With DFT-PBEsol, we obtain for tetragonal GeK<sub>2</sub>MgSe<sub>4</sub> [I-42m] (+3.6% biaxial strain in (110), no Poisson relaxation) (remark: without LO-TO splitting) a highest-frequency Γ mode without LO–TO splitting of 285 1/cm.
With PET-MAD-S 1.6 (machine-learned potential), we obtain for trigonal F<sub>3</sub>FrK<sub>2</sub> [P-3m1] (-1.2% strain applied along the [0001] axis) (remark: without LO-TO splitting) a highest-frequency Γ mode without LO–TO splitting of 248 1/cm.
Calculations on CdBe3S3Se [Pmm2] with DFT-HSE06 (remark: without LO-TO splitting) yield a highest-frequency Γ mode without LO–TO splitting of 621 1/cm.
With DFT-r2SCAN, we obtain for Pb7Sn3 [C2/m] (+2% biaxial strain in the (001) plane) (remark: without LO-TO splitting) a highest-frequency Γ mode without LO–TO splitting of 75 1/cm.
With DFT-PBEsol, we obtain for tetragonal AuCu<sub>2</sub>In<sub>2</sub>PdZr<sub>2</sub> [P-4m2] (remark: without LO-TO splitting) a highest-frequency Γ mode without LO–TO splitting of 203 1/cm.
With r²SCAN+D3(BJ), we obtain for WMoS4 [P-6m2] (remark: without LO-TO splitting) a highest-frequency Γ mode without LO–TO splitting of 474 1/cm.
With DFT-PBEsol, we obtain for In6As5Sb [Pmm2] (remark: without LO-TO splitting) a highest-frequency Γ mode without LO–TO splitting of 221 1/cm.
Calculations on ilmenite O<sub>3</sub>SnZn (+2.4% strain applied along the [0001] axis) with DFT-r2SCAN (remark: without LO-TO splitting) yield a highest-frequency Γ mode without LO–TO splitting of 625 1/cm.
Calculations on monoclinic AgCNO [P2<sub>1</sub>/m] with PET-MAD-S 1.6+D3(BJ) (machine-learned potential) (remark: without LO-TO splitting) yield a highest-frequency Γ mode without LO–TO splitting of 2213 1/cm. Experimentally, it has a highest zone-centre phonon of 2152 cm⁻¹ (powder, FT-IR absorption).
Calculations on tetragonal As<sub>2</sub>In<sub>3</sub>N [I-4m2] with PET-OMAD-S (machine-learned potential) (remark: without LO-TO splitting) yield a highest-frequency Γ mode without LO–TO splitting of 382 1/cm.
Calculations on trigonal IrMg<sub>6</sub>Pd<sub>2</sub> [P-3m1] with PET-OMAD-S (machine-learned potential) (remark: without LO-TO splitting) yield a highest-frequency Γ mode without LO–TO splitting of 319 1/cm.
With DFT-r2SCAN, we obtain for Y3S2 [R-3m] (remark: without LO-TO splitting) a highest-frequency Γ mode without LO–TO splitting of 294 1/cm.
Calculations on trigonal Ge<sub>2</sub>Si [P-3m1] with DFT-PBEsol (remark: without LO-TO splitting) yield a highest-frequency Γ mode without LO–TO splitting of 462 1/cm.
Calculations on trigonal AlGa<sub>2</sub>Pt<sub>2</sub> [P-3m1] with PET-OMat-S (machine-learned potential) (remark: without LO-TO splitting) yield a highest-frequency Γ mode without LO–TO splitting of 297 1/cm.
Calculations on monoclinic CaO<sub>4</sub>Rb<sub>2</sub>Th [P2/m] (+3.6% biaxial strain in (010), no Poisson relaxation) with DFT-r2SCAN (remark: without LO-TO splitting) yield a highest-frequency Γ mode without LO–TO splitting of 504 1/cm.
Calculations on tetragonal Al<sub>2</sub>AuTi [P4/mmm] with BLYP (remark: without LO-TO splitting) yield a highest-frequency Γ mode without LO–TO splitting of 302 1/cm.
Calculations on monoclinic BiCaF<sub>8</sub>Sb [Cm] with PET-MAD-S 1.6+D3(BJ) (machine-learned potential) (remark: without LO-TO splitting) yield a highest-frequency Γ mode without LO–TO splitting of 590 1/cm.
Calculations on Ni2B [I4/mcm] with DFT-PBEsol (remark: without LO-TO splitting) yield a highest-frequency Γ mode without LO–TO splitting of 500 1/cm.
Calculations on tetragonal BrCl<sub>4</sub>IRb<sub>2</sub>Se [I4mm] (+2.4% biaxial strain in (110), no Poisson relaxation) with DFT-PBEsol (remark: without LO-TO splitting) yield a highest-frequency Γ mode without LO–TO splitting of 262 1/cm.
With HISS, we obtain for trigonal Cu<sub>3</sub>O [P-31m] (at a pressure of 3 GPa) (remark: without LO-TO splitting) a highest-frequency Γ mode without LO–TO splitting of 475 1/cm.
Calculations on Cd3Hg2Se5 [R3m] (+0.5% biaxial strain in the (10-10) plane) with PET-OMat-S (machine-learned potential) (remark: without LO-TO splitting) yield a highest-frequency Γ mode without LO–TO splitting of 176 1/cm.
With SevenNet-l3i5 (machine-learned potential), we obtain for tetragonal AlScZr [P4/nmm] (remark: without LO-TO splitting) a highest-frequency Γ mode without LO–TO splitting of 294 1/cm.
With DFT (LDA), we obtain for tetragonal O<sub>3</sub>SrTi (+3.6% shear deformation between [110] and [001]) (remark: without LO-TO splitting) a highest-frequency Γ mode without LO–TO splitting of 849 1/cm. As measured, unstrained O3SrTi (cubic perovskite, Pm-3m) has a highest zone-centre phonon of 546 cm⁻¹ (earlier experimental reports).
With HSE12, we obtain for Sr2CuO3 [Immm] (-1.2% biaxial strain in the (001) plane) (remark: without LO-TO splitting) a highest-frequency Γ mode without LO–TO splitting of 560 1/cm.
With DFT-PBEsol, we obtain for Hf2GaC [P63/mmc] (remark: without LO-TO splitting) a highest-frequency Γ mode without LO–TO splitting of 611 1/cm.
With DFT-r2SCAN, we obtain for InGa3PAs3 [Amm2] (remark: without LO-TO splitting) a highest-frequency Γ mode without LO–TO splitting of 314 1/cm.
Calculations on monoclinic AsBi<sub>3</sub>S<sub>3</sub>Te<sub>3</sub> [Pm] with r²SCAN+D3(BJ) (remark: without LO-TO splitting) yield a highest-frequency Γ mode without LO–TO splitting of 235 1/cm.
With DFT-PBEsol, we obtain for monoclinic AgHgO<sub>4</sub>P [Pc] (remark: without LO-TO splitting) a highest-frequency Γ mode without LO–TO splitting of 1035 1/cm.
Calculations on trigonal CaF<sub>6</sub>LiY [P3] with HISS (remark: without LO-TO splitting) yield a highest-frequency Γ mode without LO–TO splitting of 449 1/cm.
Calculations on orthorhombic CCr<sub>3</sub> [Immm] with DFT-HSE06 (remark: without LO-TO splitting) yield a highest-frequency Γ mode without LO–TO splitting of 738 1/cm.
Calculations on Cd3ZnTe4 [Amm2] with PET-OMat-S+D3(BJ) (machine-learned potential) (remark: without LO-TO splitting) yield a highest-frequency Γ mode without LO–TO splitting of 166 1/cm.
Calculations on monoclinic Mo<sub>2</sub>Se<sub>6</sub>W [Cm] (at a pressure of 0.5 GPa) with HSE06+D3 (remark: without LO-TO splitting) yield a highest-frequency Γ mode without LO–TO splitting of 363 1/cm.